Simulation summary

Calculations on AuHg [P6<sub>3</sub>/mmc, No. 194] with LDA yield a mean density of states in a window of roughly ±0.2 eV centred on E<sub>F</sub> of 0.242 states/eV per atom and a mean Fermi velocity ⟨v<sub>F</sub>⟩ of 11.62 10⁵ m/s.
Calculations on Sn<sub>3</sub>Si [P3m1, No. 156] with PET-OMat-S (machine-learned potential) (remark: without LO-TO splitting) yield a highest optical phonon frequency at Γ of 310 cm^-1.
With SevenNet-l3i5 (machine-learned potential), we obtain for CaCuOTe [Pmmm, No. 47] a heat of formation of -0.75 eV atom⁻¹.
Calculations on In<sub>5</sub>GaN<sub>6</sub> [P31m, No. 157] (+3% [1-100] uniaxial strain) with GFN1-xTB (tight binding) yield a strain energy of 4.165 meV per atom and a stress along the uniaxial loading direction (positive for tension) of 2.736 GPa.
Calculations on Li4GeCO6 [C2] with HSE06@PBE yield a calculated band-gap energy of 6.34 eV.
With PBE, we obtain for wurtzite indium monoantimonide [P6<sub>3</sub>mc, No. 186] (remark: doubtful) a polycrystalline shear modulus in the Voigt-Reuss-Hill approximation of 18.53 GPa, an aggregate Young's modulus Y (VRH) of 47.55 GPa, an elastic stiffness constant C<sub>11</sub> of 63.16 GPa, an elastic stiffness constant C<sub>12</sub> of 27.20 GPa, an elastic stiffness constant C<sub>13</sub> of 18.10 GPa and an elastic stiffness constant C<sub>33</sub> of 75.30 GPa. Experiment gives InSb (F-43m) a shear modulus of 23 GPa (isotropic average). Experiment gives InSb (zincblende, F-43m) a Young's modulus of 61.9 GPa (isotropic polycrystal average).
With mBJ, we obtain for tetragonal lead(II) titanate [P4mm, No. 99] (-1.6% isotropic strain within the (110) plane) a hole conductivity effective mass (directional harmonic mean) of 0.556 mₑ.
Calculations on Si3C2Ge [I-4m2] (-4.5% biaxial strain in the (001) plane, other dimensions held) with PBEsol (remark: doubtful) yield a strain energy of 63.65 meV per atom.
Calculations on TaTiS3Te [P3m1] with optB88-vdW yield a heat of formation of -1.10 eV atom⁻¹.
Calculations on NaYZr<sub>2</sub>O<sub>6</sub> [Amm2, No. 38] (input structure: Amm2 (No. 38)) with PBE yield an a-axis lattice constant of 8.283 angstrom, a b-axis lattice constant of 5.741 angstrom, a lattice constant c of 5.999 angstrom, a ρ<sub>calc</sub> of 4.544 g cm⁻³, a mean nearest-neighbour distance of 2.091 angstrom and a smallest separation between any zirconium atom and another atom of 2.022 angstrom.
With LAK, we obtain for In<sub>4</sub>Ga<sub>3</sub>P<sub>6</sub>As [R3m, No. 160] a calculated band-gap energy of 1.07 eV.
Calculations on YScAlN<sub>3</sub> [P3m1, No. 156] (+1% isotropic strain within the (0001) plane) with GW (G0W0 from PBE) yield a calculated band-gap energy of 1.08 eV.
Calculations on Al<sub>2</sub>AsBi [P-4m2, No. 115] with PBE yield a ρ<sub>calc</sub> of 5.010 g cm⁻³, a mean nearest-neighbour distance of 2.588 angstrom, an a-axis lattice constant of 4.290 angstrom, a lattice constant c of 6.083 angstrom and a ⟨d⟩ from the Bi site to its 4 NNs of 2.722 angstrom.
With PBE, we obtain for Sn [R-3] (remark: doubtful: it includes the strain energy of another functional's geometry) an energy difference ΔE with respect to the P63/mmc phase of 65.61 meV per atom.
With HSE06, we obtain for 6H-carborundum (initially P63mc) a calculated smallest direct gap of 4.207 eV. Experiment gives SiC (cubic, F-43m) a smallest direct gap of 6.0 eV (300 K).
With PBEsol, we obtain for CuAlCr<sub>4</sub>S<sub>8</sub> [F-43m, No. 216] a V/N of 16.9 Å3/atom.
Calculations on NbMoS<sub>4</sub> [R3m, No. 160] (-0.8% [1-100] uniaxial strain) with LDA yield a mean density of states in a window of roughly ±0.2 eV centred on E<sub>F</sub> of 0.408 states/eV per atom, a strain energy of 0.653 meV per atom and a stress along the uniaxial loading direction (positive for tension) of -1.556 GPa.
With PBE, we obtain for GeSiO<sub>4</sub> [C2, No. 5] (-4.5% [001] uniaxial strain) a strain energy of 5.894 meV per atom and a stress along the uniaxial loading direction (positive for tension) of -2.595 GPa.
Calculations on ZrSn<sub>3</sub>Se<sub>8</sub> [P-3m1, No. 164] (-1.5% isotropic strain within the (0001) plane) with LDA yield a calculated smallest direct gap of 0.624 eV.
Calculations on SiSn [P-3m1, No. 164] with PBE yield a mean density of states in a window of roughly ±0.2 eV centred on E<sub>F</sub> of 0.305 states/eV per atom.
Calculations on KCrP<sub>2</sub>O<sub>7</sub> [C2, No. 5] (lattice parameters set to KCrAs<sub>2</sub>O<sub>7</sub> values) with r2SCAN yield a max. atomic spin moment m<sub>s</sub> of 2.907 Bohr magnetons.
Calculations on AgCuAl<sub>2</sub> [P4/mmm, No. 123] (lattice parameters set to NiCuAl<sub>2</sub> values) with PBE yield a mean density of states in a window of roughly ±0.2 eV centred on E<sub>F</sub> of 0.304 states/eV per atom and a mean Fermi velocity ⟨v<sub>F</sub>⟩ of 7.039 10⁵ m/s.
With PBE, we obtain for Zn4Sn2SiGeO12 [R3] (at 2.5 GPa) an electron effective mass of 0.21 mₑ.
With r2SCAN+rVV10, we obtain for AuH<sub>4</sub>CoO<sub>4</sub> [P-1, No. 2] a max. atomic spin moment m<sub>s</sub> of 1.927 Bohr magnetons.
Calculations on Zn<sub>2</sub>SSe [P-4m2, No. 115] (-0.5% [100] uniaxial strain) with Stillinger-Weber (force field) yield a strain energy of 0.135 meV per atom and a stress along the uniaxial loading direction (positive for tension) of -0.417 GPa.
With PBEsol, we obtain for zinc-blende GaSb [F-43m] (+3% biaxial strain in the (001) plane) a V/N of 29.4 Å3/atom.
Calculations on simple cubic elemental antimony (at a pressure of 2 GPa) with PBE+D3(BJ) yield a V/N of 27.8 Å3/atom. Experiment gives Sb (Pm-3m) at ambient pressure a volume of 31.55 Å³/atom (diffraction).
Calculations on a 2D form of TaNbSe<sub>2</sub>S<sub>2</sub>I<sub>4</sub> (uniaxial ΔL/L<sub>0</sub> = +1.5% along the in-plane direction orthogonal to a shortest lattice vector) with PBEsol yield an in-plane transverse strain of -0.279 %.
Calculations on Co<sub>3</sub>InSnS<sub>2</sub> [R-3m, No. 166] (+3% isotropic strain within the (11-20) plane) with PBE yield a strain energy of 15.80 meV per atom and a mean in-plane normal stress in the tension-positive convention of 5.190 GPa.
Calculations on YScGa6N8 [C2/m] with r2SCAN+D3(BJ)-ATM (remark: doubtful: the gap is so narrow that the bands may be inverted) yield a hole conductivity effective mass (directional harmonic mean) of 0.352 mₑ.
Calculations on LaYNb2O8 [I-4] with SevenNet-l3i5+D3(BJ) (machine-learned potential) yield a V/N of 13.4 Å3/atom.
Calculations on GaFeO3 [R32] (+2.4% biaxial strain in the (11-20) plane, other dimensions held) with PBE (remark: not the ground state) yield a total magnetic moment per atom of 1.00 μ_B/atom. When unstrained GaFeO3 (orthorhombic Pc2_1n, Pna21) is measured, the saturation moment per atom is 0.09 μB (ceramic, 5 K, vibrating sample magnetometry).